First-principles data

Li3Sb [Fm-3m] (-2.25% uniaxial strain along [111]) was studied in PBEsol, where its volume equals 16.7 Å³ per atom. Experimentally, unstrained Li3Sb (Fm-3m) has a volume of 17.75 Å³/atom (diffraction).